At the r2SCAN+rVV10 level, Zr substituting for Mo (next to 3 Se and 3 Te) in Mo2Se3Te [P3m1] (1 in 8) (remark: doubtful: the moment doesn't fit the electron count, so bands are partly filled on this k-mesh) shows a total spin magnetic moment of the cell of 1.869 Bohr magnetons and a largest on-site spin moment of 0.369 Bohr magnetons.
According to r2SCAN+rVV10, the B1 CrN (001) surface (6.1 Å film) (remark: not the ground state) has a theoretical energy band gap of 0.0 eV.
At the vdW-DF-cx level, the VIr3 (10-10) surface [P63/mmc] (9.4 Å film) shows a density of states within about 0.2 eV of the Fermi energy of 0.769 states/eV per atom.
According to optB88-vdW, Ru substituting for Si (site 1 of 3) in HP2-SiS2 [P21/c] (1 in 12) (remark: doubtful: it includes the strain energy of another functional's geometry) has a substitution energy E_sub of 2.5 eV.
At the HSE06 hybrid DFT level, Ti2VPt [Ama2] shows a B0 of 197 GPa.
At the r2SCAN+SOC level, YZrN2 [R-3m] shows a density of states within about 0.2 eV of the Fermi energy of 0.233 states/eV per atom and a mean Fermi speed of 8.387 10⁵ m/s.
At the r2SCAN+rVV10+SOC level, a neutral Zn vacancy in Nb4AuZnC2 [P-6m2] (32-atom cell) shows a density of states within about 0.4 eV of the Fermi energy of 0.503 states/eV per atom.
At the HSE06 hybrid DFT level, the MgScAu2 (110) surface [Fm-3m] (14.0 Å film) (remark: doubtful: it includes the strain energy of another functional's geometry) shows a surface energy of 1.1 J/m^2.
According to DFT (PBEsol), a neutral manganese-on-tellurium antisite (Mn_Te) in MnCu2TeO6 [R3] (40-atom cell) (remark: doubtful) has a total spin magnetic moment of the cell of 7 Bohr magnetons and a largest on-site spin moment of 2.502 Bohr magnetons.
At the rMS-RPBEl level, RuSe2 [C2/m] (remark: doubtful: it includes the strain energy of another functional's geometry) shows an E_form of -0.3 eV atom⁻¹. In the lab, RuSe2 (Pa-3) shows a formation enthalpy of -160 kJ/mol (at 298 K, from decomposition pressures).
At the HSE06 hybrid DFT level, the Pb3ZnSTe3 (110) surface [Amm2] (10.3 Å film) shows an average nearest-neighbor distance of 2.686 Å, a film thickness (nucleus to nucleus) of 10.18 Å and a minimum nearest-neighbour distance of 2.558 Å.
According to optB88-vdW, the Ag2Cu4Al (11-20) surface [R3m] (4.1 Å film) (remark: doubtful: it includes the strain energy of another functional's geometry) has a surface energy of 1.5 J/m^2.